[r2SCAN meta-GGA] LiInO2 (space group I4_1/amd): formation energy = -1.9 eV/atom
[r2SCAN meta-GGA] HfSiO4 (space group Cmmm): formation energy = -3.1 eV/atom [experiment: HfSiO4 (I41/amd): formation enthalpy = -2050 kJ/mol, or -3.542 eV/atom (powder, 298 K, drop solution calorimetry)]